Calculations on tetragonal TiHfCN in P4/mmm, no. 123 with PBEsol yield a bulk modulus K of 276 GPa. With vdW-DF-cx, we obtain for monoclinic CoPt3GeSi3 in Pm, no. 6 ((010) plane strained biaxially by -1%) an average volume per atom of 14 Å³ per atom. Calculations on MnB2ZrO6 in R-3 (on the lattice of MgB2ZrO6) with PBE yield a magnetic moment of 0.5 μB per atom. Calculations on wurtzite GaP in P63mc (+4.5% biaxial strain in the (11-20) plane, other dimensions held) with PBEsol yield a calculated minimum direct band gap of 0.870 eV. When GaP (P63mc) is measured, the band gap is 2.19 eV (nanostructure, film, 10 K, photoluminescence excitation). Calculations on monoclinic Sc4InN5 in C2/m, no. 12 with PBEsol yield an average volume per atom of 11 Å³ per atom. With PBEsol, we obtain for tetragonal Al3PAs2 in I-4m2, no. 119 a formation energy from the elements of -0.5 eV atom⁻¹. With PBEsol, we obtain for trigonal Na2PdC2 in P-3m1, no. 164 a lowest q = 0 optical phonon frequency ν_opt (minus sign if imaginary) of 88.74 1/cm. Calculations on monoclinic MgAlSe2I in P2/m, no. 10 with GW (G₀W₀@PBEsol) yield a calculated minimum direct band gap of 2.431 eV. With TPSS, we obtain for SmRuSi in P4/nmm a DOS within ~0.2 eV of EF of 2.159 states/eV per atom, a spin polarization P close to the Fermi level of 82.78 % and a maximum local spin moment of 5.383 Bohr magnetons. With Stillinger-Weber (force field), we obtain for wurtzite CdS (under uniaxial strain of -0.8% in the [11-20] direction) a strain energy Es of 0.525 meV/atom and a σ_uniaxial (tensile > 0) of -0.851 GPa. With GFN1-xTB (tight binding), we obtain for B2NP in P-6m2 (remark: doubtful: it relaxed to a cell whose proportions differ from the given one's by over 8%) an average volume per atom of 12 Å³ per atom. With PBEsol, we obtain for hexagonal CaHfFe4 in P-6m2, no. 187 (FM spin arrangement) a calculated band gap Eg of 0.0 eV. Calculations on orthorhombic NaCdSb in Pnma, no. 62 ((001) plane strained biaxially by +1.6%) with PBEsol (remark: doubtful: the gap is so narrow that the bands may be crossed or inverted) yield a calculated minimum direct band gap of 0.042 eV. Calculations on orthorhombic Ba3HfZr2O9 in Amm2, no. 38 (with the lattice vectors of Ba3HfTi2O9) with LDA yield a calculated band gap Eg of 3.1 eV. With PBEsol, we obtain for orthorhombic TlNbO4 in Cmmm, no. 65 an average volume per atom of 13 Å³ per atom. With PBEsol, we obtain for HfZrSiGe in Pm a crystal density of 8.809 g/cc, a mean NN distance of 2.600 Å, a cell parameter a of 5.301 Å, a b of 3.771 Å, a cell parameter along the c axis of 7.470 Å and a ∠(a, c) of the conventional cell of 110.7 °. With r2SCAN, we obtain for InCu3O2 in R-3m a calculated band gap Eg of 0.0 eV. With PBEsol, we obtain for NiCuAl2 in Imm2 (+0.5% uniaxial strain along [001]) an average volume per atom of 13 Å³ per atom. Calculations on orthorhombic RbNiGaF6 in Imma, no. 74 with PBE+U yield a formation energy from the elements of -2.8 eV atom⁻¹. With GLLB-SC, we obtain for monoclinic Cd3ZnSe4 in Cm, no. 8 a directional harmonic mean hole mass ⟨1/mh*⟩⁻¹ of 0.293 m_e. With PET-OMat-S (machine-learned potential), we obtain for monoclinic Ni4GeSi3 in Pm, no. 6 (remark: without LO-TO splitting) a highest Γ-point phonon frequency of 393 1/cm. Calculations on triclinic MgSnS3 in P1, no. 1 with HSE06 yield a calculated band gap Eg of 1.8 eV. With PBEsol, we obtain for hexagonal FeGe in P6/mmm, no. 191 (NM calculation) (remark: doubtful) a DOS within ~0.4 eV of EF of 1.519 states/eV per atom. With PBEsol, we obtain for Tl2MnGeTe4 in I-42m a magnetic moment of 0.0 μB per atom.